Simulation summary

cubic InCuCoTi (F4̄3m, cubic) | LAK | DOS within ~0.2 eV of E_F: 0.984 states/eV per atom | mean Fermi speed: 2.368 10⁵ m/s
CuGaC4P3N (R3m) | r2SCAN | density ρ: 1.824 g/cm3 | ⟨d_NN⟩: 1.543 Å | a: 9.509 Å | lattice parameter c: 10.05 Å | average distance from N to the nearest atom: 1.154 Å | average distance from P to the nearest atom: 1.545 Å
orthorhombic Au₂SiS₃ (Cmc2₁, orthorhombic) | HSE06 | calculated energy gap: 2.04 eV
rhombohedral PbPdF₆ (R3̄, rhombohedral) | PBEsol | formation energy from the elements: -1.73 eV per atom
trigonal SnAl₂ZnO₆ (P3̄m1, trigonal), +2.4% biaxial strain in the (0001) plane, other dimensions held | PBE0 | calculated min. direct gap: 1.124 eV
rhombohedral ScZnSe₂ (R3̄m, rhombohedral) | PET-OMat-S (machine-learned potential) (remark: without LO-TO splitting) | ω_max(Γ): 281 cm⁻¹
Heusler AlCo₂Ta, -2.25% biaxial strain in the (001) plane | PBEsol | magnetization M: 0.43 μB per atom; vs observed: unstrained AlCo2Ta (L2_1, Fm-3m): saturation moment per atom 0.375 μB
SrCu4P2 (R-3m) | PET-OMat-S (machine-learned potential) | cell volume per atom: 15.8 A^3/atom
orthorhombic Ta₂Zr₂SiGe (Imma, orthorhombic), +2% biaxial strain in the (001) plane, other dimensions held | r2SCAN+SOC | calculated energy gap: 0.00 eV
tetragonal InAu₂Ca (P4/mmm, tetragonal) | GAM | K_0: 45 GPa
chalcopyrite AgInS2 (I-42d) | HSE06 | cell volume per atom: 24.8 A^3/atom; vs observed: volume 24.16 Å³/atom (diffraction)
orthorhombic CdMg₂Te₃ (Cmc2₁, orthorhombic) | SOGGA11-X | calculated energy gap: 4.31 eV